Calculated properties

Calculations on a (110) film of Ni2HgSi (about 8 Å thick (on the ordered crystal's own axes), with Mg for the outermost Hg) with PBE (remark: doubtful) yield a DOS near E<sub>F</sub> (about ±0.2 eV) of 0.416 states/eV per atom. With PBE, we obtain for ordered Sn<sub>0.75</sub>Ge<sub>0.25</sub>F<sub>2</sub> (C2, no. 5) a low-frequency dielectric constant of 17. With r2SCAN+D3(BJ), we obtain for a sheet of SnSTe (P3m1, no. 156) (1-layer-thick film) a cleaving energy of 0.3 J/m2. Calculations on CoCu<sub>2</sub> (Fm-3m, no. 225) with MEAM (force field) yield a bulk modulus B of 104 GPa. Calculations on substitutional Hf on the Sn site (HfSn) in cubic perovskite strontium stannate (1/8 substitution) with PBE yield an a-axis length of 4.113 Å, an average bond length at the dopant site (6 nearest neighbors) of 2.065 Å and a relative change in mean atomic volume of 0.360 %. With PBE, we obtain for Cu<sub>3</sub>VSeS<sub>3</sub> (R3m, no. 160) a polycrystalline longitudinal sound velocity of 4.160 km/s, a polycrystalline shear wave velocity of 2.398 km/s and a Θ<sub>D</sub> (elastic) of 289.1 K. With PET-OMat-S (machine-learned potential), we obtain for the (110) surface of diamond cubic Si (Fd-3m) (5.8 Å film, hydrogen-capped) a surface formation energy with respect to the bulk and H<sub>2</sub> molecules of 0.077 J/m2. Calculations on NaCrSe2 (R-3m) with PBE yield a V/N of 21 Å³/atom. As measured, it has a volume of 20.34 Å³/atom (4 K, diffraction). With PBEsol, we obtain for CsAgCl2 (P4/nmm) a V/N of 30 Å³/atom. In experiments on CsAgCl2 (Cmcm), the volume is 29.84 Å³/atom (diffraction). Calculations on a neutral Hf vacancy (6-fold site) in Hf4AlN3 (P63/mmc) (48-atom cell) with PBE yield a mean outward relaxation of the nearest neighbours around the defect of 0.089 Å and a largest displacement of a host atom of 0.098 Å. Calculations on Cs<sub>2</sub>Al<sub>2</sub>SO<sub>3</sub> (R-3m, no. 166) with PBE yield a crystallographic density D<sub>x</sub> of 3.961 g/cc, an average distance from each atom to its closest neighbor of 2.256 Å, an a-axis length of 5.839 Å, a lattice parameter c of 17.03 Å, an average distance from O to its 2 nearest neighbors of 1.750 Å and an average distance from S to its 2 nearest neighbors of 2.369 Å. Calculations on a neutral I vacancy defect (VI) (site 2 of 2) in Ge<sub>3</sub>Br<sub>2</sub>I<sub>4</sub> (P-3m1, no. 164) (supercell of 36 atoms) with rev-vdW-DF2 yield a calculated max. energy gap near E<sub>F</sub> of 0.959 eV and a calculated E<sub>gap</sub> (HOMO-LUMO) of 0.083 eV. Calculations on the (110) face of orthorhombic tridymite (silicon dioxide) (C222<sub>1</sub>, no. 20) (thickness t = 4.4 Å) with HSEsol yield a calculated E<sub>gap</sub> of 7.3 eV. In experiments on bulk SiO2 (phase not stated), the band gap is 9.0 eV (indirect). Calculations on the (001) surface of TiGeSi (C2/c) (6.5 Å film) with revPBE (remark: doubtful: it includes the strain energy of another functional's geometry) yield an E<sub>surf</sub> of 1.5 J/m2. With r²SCAN, we obtain for the (110) face of B3 zinc(II) oxide (thickness t = 9.7 Å) an ionisation energy of 6.1 eV. When ZnO (P63mc) is measured, the ionisation energy is 7.3 eV (n-type, photoelectric emission). With r²SCAN, we obtain for the (100) face of Mo<sub>3</sub>B<sub>2</sub> (P4/mbm, no. 127) (thickness t = 9.0 Å) (remark: doubtful: it includes the strain energy of another functional's geometry) an E<sub>surf</sub> of 3.2 J/m2. Calculations on cesium magnesium tribromide (P6<sub>3</sub>/mmc, no. 194) with PET-OMat-S (machine-learned potential) yield a V/N of 35 Å³/atom. Calculations on substitutional C on the N site (CN) (next to 5 Hf and 1 Ti) in ordered Hf<sub>0.5</sub>Ti<sub>0.5</sub>N (P4/nmm, no. 129) (dopant: C, 25%) with revTPSS yield a DOS near E<sub>F</sub> (about ±0.4 eV) of 0.343 states/eV per atom. Calculations on the (100) face of ordered In<sub>0.4</sub>Ga<sub>0.6</sub>As (C2, no. 5) (thickness t = 13.8 Å) with PBEsol yield an E<sub>vac</sub> − E<sub>CBM</sub> of 3.9 eV. With PET-OMat-S (machine-learned potential), we obtain for a neutral P vacancy defect (VP) (3-fold site) in Au<sub>2</sub>P<sub>3</sub> (C2/m, no. 12) (30-site supercell, μ_Au at the Au-rich limit) a formation energy of 1.6 eV. Calculations on the (11-20) face of WC-type molybdenum phosphide (thickness t = 9.6 Å) with PBE (remark: doubtful: it includes the strain energy of another functional's geometry) yield an E<sub>surf</sub> of 2.5 J/m2. Calculations on Zn5S4Te (I-4m2) with PBEsol yield an electron band mass of 0.13 m₀. Calculations on a sheet of B2CSe (R3m) (2 layers) with LAK yield an electron band mass of 0.75 m₀. Calculations on In2Ga6Te3Se5 (P3m1) with PBE+rVV10L (remark: doubtful: it includes the strain energy of another functional's geometry) yield an E<sub>form</sub> of -0.4 eV per atom.